According to HSE06, KLiTeI6 (P312) has a theoretical E_g^dir of 2.50 eV, a theoretical band gap with SOC of 2.01 eV and a theoretical lowest direct bandgap including spin-orbit interaction of 2.03 eV.
According to HSE06, Hg2CdS3 (Cc) has a theoretical E_g^dir of 0.95 eV, a theoretical band gap with SOC of 0.94 eV and a theoretical lowest direct bandgap including spin-orbit interaction of 0.94 eV.
According to HSE06, BiMgO3 (R-3) has a theoretical E_g^dir of 2.15 eV, a theoretical band gap with SOC of 1.73 eV and a theoretical lowest direct bandgap including spin-orbit interaction of 2.09 eV.
According to HSE06, K2PtTeS (Imm2) has a theoretical E_g^dir of 2.57 eV, a theoretical band gap with SOC of 1.84 eV and a theoretical lowest direct bandgap including spin-orbit interaction of 2.33 eV.
At the r2SCAN+rVV10 level, C2H6CsNO4S2 (P2_1/c) shows a theoretical E_g^dir of 6.31 eV.
According to HSE06, B5H11 (P21/c) has a theoretical E_g^dir of 5.89 eV and a theoretical band gap with SOC of 5.78 eV.
At the HSE06 level, Pb2TmSbO6 (C2/c) (remark: 4f levels left out) shows a theoretical E_g^dir of 3.93 eV.
According to HSE06, SnON (C2/m) has a theoretical E_g^dir of 3.37 eV, a theoretical band gap with SOC of 2.98 eV and a theoretical lowest direct bandgap including spin-orbit interaction of 3.36 eV.
According to HSE06, Li4NiNbO6 (C2) has a theoretical E_g^dir of 2.47 eV.
According to HSE06, GdCrO3 (Pnma) has a theoretical E_g^dir of 4.47 eV. Experiment gives it an optical gap of 3.21 eV (from a Tauc plot for a direct gap, at an unstated temperature, by diffuse reflectance, on a powder).
At the r2SCAN level, dysprosium tungstate (C2/c) (remark: 4f levels left out) shows a theoretical E_g^dir of 4.25 eV, a theoretical band gap with SOC of 4.13 eV and a theoretical lowest direct bandgap including spin-orbit interaction of 4.19 eV.
At the HSE06 level, C8H16Cl5NbO2 (P-1) shows a theoretical E_g^dir of 3.55 eV and a theoretical band gap with SOC of 3.51 eV.
According to r2SCAN+rVV10, In2SnI2Br2 (C2/m) has a theoretical E_g^dir of 1.45 eV and a theoretical band gap with SOC of 1.34 eV.
At the HSE06 level, Ca2TaN3 (Cmc21) shows a theoretical E_g^dir of 2.26 eV, a theoretical band gap with SOC of 2.21 eV and a theoretical lowest direct bandgap including spin-orbit interaction of 2.25 eV.
According to HSE06, Ca2AgSbSe4 (P2/m) has a theoretical E_g^dir of 1.40 eV, a theoretical band gap with SOC of 1.24 eV and a theoretical lowest direct bandgap including spin-orbit interaction of 1.26 eV.
At the r2SCAN level, CoGa2IO8 (Cmmm) shows a theoretical E_g^dir of 0.98 eV and a theoretical band gap with SOC of 0.74 eV.
According to HSE06, Ba3In2Te6 (C2/c) has a theoretical E_g^dir of 2.10 eV, a theoretical band gap with SOC of 1.87 eV and a theoretical lowest direct bandgap including spin-orbit interaction of 1.87 eV.
At the HSE06 level, Li5MnBr8 (Cmmm) shows a theoretical E_g^dir of 1.22 eV.
According to r2SCAN+U, manganese sulfate (Pmn2_1) has a theoretical E_g^dir of 5.22 eV.
At the HSE06 level, Tl2Rh2US6 (C2/m) shows a theoretical E_g^dir of 1.34 eV.
At the r2SCAN level, CaIrF5 (C2/c) shows a theoretical E_g^dir of 1.52 eV and a theoretical band gap with SOC of 1.41 eV.
At the HSE06 level, C15H14CuIN6O2 (P-1) shows a theoretical E_g^dir of 2.61 eV, a theoretical band gap with SOC of 2.53 eV and a theoretical lowest direct bandgap including spin-orbit interaction of 2.54 eV.
At the HSE06 level, LiCu2O2 (Pnma) shows a theoretical E_g^dir of 2.56 eV.
At the HSE06 level, AcHSe (P6_3/mmc) shows a theoretical E_g^dir of 3.29 eV, a theoretical band gap with SOC of 3.23 eV and a theoretical lowest direct bandgap including spin-orbit interaction of 3.26 eV.
According to HSE06, AcH2At (P-3m1) has a theoretical E_g^dir of 3.72 eV, a theoretical band gap with SOC of 2.41 eV and a theoretical lowest direct bandgap including spin-orbit interaction of 3.05 eV.
At the r2SCAN+rVV10 level, Ag3NbSe4 (P-43m) shows a theoretical E_g^dir of 1.95 eV.
According to HSE06, C16H13BrO4 (P-1) has a theoretical E_g^dir of 3.53 eV and a theoretical band gap with SOC of 3.50 eV.
At the HSE06 level, NaCuTiSe3 (P2_1/m) shows a theoretical E_g^dir of 0.73 eV, a theoretical band gap with SOC of 0.62 eV and a theoretical lowest direct bandgap including spin-orbit interaction of 0.70 eV.
According to HSE06, glaserite-type tripotassium sodium diselenate (P-3m1) has a theoretical E_g^dir of 5.96 eV and a theoretical band gap with SOC of 5.96 eV.
At the HSE06 level, Sc2Br3Cl (C2/m) shows a theoretical E_g^dir of 0.89 eV.
According to HSE06, Bi2CuAlS5 (Cmc2_1) has a theoretical E_g^dir of 1.71 eV, a theoretical band gap with SOC of 1.15 eV and a theoretical lowest direct bandgap including spin-orbit interaction of 1.23 eV.
At the HSE06 level, Mg2HfVO6 (P1) shows a theoretical E_g^dir of 2.95 eV and a theoretical band gap with SOC of 2.91 eV.